Computed values

Within PET-OMAD-S (machine-learned potential), palladinite (PdO) (at 15 GPa) is found to have an elastic tensor component C44 of 22.22 GPa, a Hill-averaged Poisson ratio of 0.440, a longitudinal sound velocity v_l (polycrystalline) of 5.512 km s⁻¹, a v_t (polycrystal) of 1.799 km s⁻¹ and a Debye temperature derived from elastic moduli of 271.4 K.
Measurements on Ir (Fm-3m) find a C44 of 256 GPa (single crystal, 300 K), a Poisson's ratio of 0.26 (fcc, 298 K, annealed), a longitudinal speed of sound of 5380 m/s (fcc, 293 K), a transverse speed of sound of 3042 m/s, or 3.042 km/s (polycrystal, 293 K) and a Debye temperature of 420 K (calorimetric, fit of specific heat). Within vdW-DF2, fcc Ir (Fm-3m, no. 225) is found to have an elastic tensor component C44 of 186.3 GPa, a Hill-averaged Poisson ratio of 0.260, a longitudinal sound velocity v_l (polycrystalline) of 4.778 km s⁻¹, a v_t (polycrystal) of 2.721 km s⁻¹ and a Debye temperature derived from elastic moduli of 358.9 K.
When K (Im-3m) is measured, the C44 is 1.9 GPa and the Poisson's ratio is 0.35 (bcc). Within PBEsol, K (Im-3m) is found to have an elastic tensor component C44 of 2.91 GPa and a Hill-averaged Poisson ratio of 0.344.
cuprostibite (Cu2Sb) was studied in PET-OMAD-S (machine-learned potential), where its elastic tensor component C44 equals 35.04 GPa, its Hill-averaged Poisson ratio equals 0.340, its longitudinal sound velocity v_l (polycrystalline) equals 4.077 km s⁻¹, its v_t (polycrystal) equals 2.008 km s⁻¹ and its Debye temperature derived from elastic moduli equals 267.6 K.
CsYTe2 (R-3m, no. 166) was studied in PET-OMAD-S (machine-learned potential), where its elastic tensor component C44 equals 20.34 GPa, its Hill-averaged Poisson ratio equals 0.253, its longitudinal sound velocity v_l (polycrystalline) equals 3.101 km s⁻¹, its v_t (polycrystal) equals 1.783 km s⁻¹ and its Debye temperature derived from elastic moduli equals 175.8 K.
Within PBEsol, NaYS2 (R-3m) is found to have an elastic tensor component C44 of 26.73 GPa, a Hill-averaged Poisson ratio of 0.232, a longitudinal sound velocity v_l (polycrystalline) of 5.250 km s⁻¹, a v_t (polycrystal) of 3.102 km s⁻¹ and a Debye temperature derived from elastic moduli of 364.7 K.
Within PET-OMat-S (machine-learned potential), CoPtNiAl3 (P4mm) is found to have an elastic tensor component C44 of 100.9 GPa, a Hill-averaged Poisson ratio of 0.334, a longitudinal sound velocity v_l (polycrystalline) of 5.494 km s⁻¹, a v_t (polycrystal) of 2.746 km s⁻¹ and a Debye temperature derived from elastic moduli of 392.2 K.
Within PBEsol, B2NP (P3m1, no. 156) is found to have an elastic tensor component C44 of 167.9 GPa, a Hill-averaged Poisson ratio of 0.164, a theoretical Vickers hardness (H_v, empirical model) of 29.18 GPa, a longitudinal sound velocity v_l (polycrystalline) of 12.29 km s⁻¹, a v_t (polycrystal) of 7.793 km s⁻¹ and a Debye temperature derived from elastic moduli of 1241 K.
Within PBEsol, rock-salt YSe (Fm-3m) is found to have an elastic tensor component C44 of 14.07 GPa, a Hill-averaged Poisson ratio of 0.326, a longitudinal sound velocity v_l (polycrystalline) of 4.697 km s⁻¹, a v_t (polycrystal) of 2.389 km s⁻¹ and a Debye temperature derived from elastic moduli of 280.0 K.
AgCuSi (P6_3/mmc, no. 194) was studied in PET-MAD-S 1.6 (machine-learned potential), where its elastic tensor component C44 equals 2.49 GPa and its Hill-averaged Poisson ratio equals 0.445.
ordered Sn0.375Si0.625 (P-4m2, no. 115) was studied in GFN1-xTB (tight binding), where its elastic tensor component C44 equals 34.00 GPa, its Hill-averaged Poisson ratio equals 0.327, its theoretical Vickers hardness (H_v, empirical model) equals 4.230 GPa, its longitudinal sound velocity v_l (polycrystalline) equals 5.215 km s⁻¹, its v_t (polycrystal) equals 2.642 km s⁻¹ and its Debye temperature derived from elastic moduli equals 298.8 K.
In the lab, ZrC (Fm-3m) at ambient pressure shows a Poisson's ratio of 0.196, a longitudinal speed of sound of 8.24 km/s (298 K) and a Debye temperature of 700 K (from elastic constants, per gram-atom basis, average or preferred value). In the lab, ZrC (cubic, Fm-3m) at ambient pressure shows a C44 of 159.3 GPa (single crystal, 298 K). rock salt ZrC (at 6 GPa) was studied in PBE, where its elastic tensor component C44 equals 157.7 GPa, its Hill-averaged Poisson ratio equals 0.215, its longitudinal sound velocity v_l (polycrystalline) equals 8.425 km s⁻¹, its v_t (polycrystal) equals 5.076 km s⁻¹ and its Debye temperature derived from elastic moduli equals 716.1 K.
In experiments on Pt (Fm-3m), the C44 is 77 GPa (extrapolated to 0 K), the plasma energy is 5.1 eV, the Poisson's ratio is 0.387 (polycrystal, 291 K, pure, cast), the longitudinal speed of sound is 3.96 km/s (polycrystal, 293 K) and the transverse speed of sound is 1730 m/s, or 1.73 km/s (293 K). Pt (Fm-3m, no. 225) was studied in r2SCAN, where its elastic tensor component C44 equals 56.14 GPa, its direction-averaged ω_p equals 8.849 eV, its product of resistivity and electron mean free path, averaged over directions equals 3.605 10⁻¹⁶ Ω m², its Hill-averaged Poisson ratio equals 0.412, its longitudinal sound velocity v_l (polycrystalline) equals 4.010 km s⁻¹ and its v_t (polycrystal) equals 1.550 km s⁻¹.
Mg3ScB8 (P6/mmm, no. 191) was studied in PBEsol, where its elastic tensor component C44 equals 92.90 GPa, its max. Γ phonon freq. (computed cell) equals 806.8 cm⁻¹, its mixing energy relative to MgB2 and ScB2 in the P6/mmm structure equals -10.17 meV/atom, its Hill-averaged Poisson ratio equals 0.161, its longitudinal sound velocity v_l (polycrystalline) equals 11.00 km s⁻¹ and its v_t (polycrystal) equals 6.988 km s⁻¹.
2H-CuYO2 (P6_3/mmc, no. 194) was studied in PET-OMAD-S (machine-learned potential), where its elastic tensor component C44 equals 37.27 GPa and its Hill-averaged Poisson ratio equals 0.307.
Within PET-MAD-S 1.6 (machine-learned potential), ordered Mg0.5Hg0.5Se (P-4m2, no. 115) (same cell size and shape as MgCdSe2) is found to have an elastic tensor component C44 of 22.57 GPa, a Hill-averaged Poisson ratio of 0.363, a longitudinal sound velocity v_l (polycrystalline) of 3.489 km s⁻¹, a v_t (polycrystal) of 1.616 km s⁻¹ and a Debye temperature derived from elastic moduli of 179.5 K.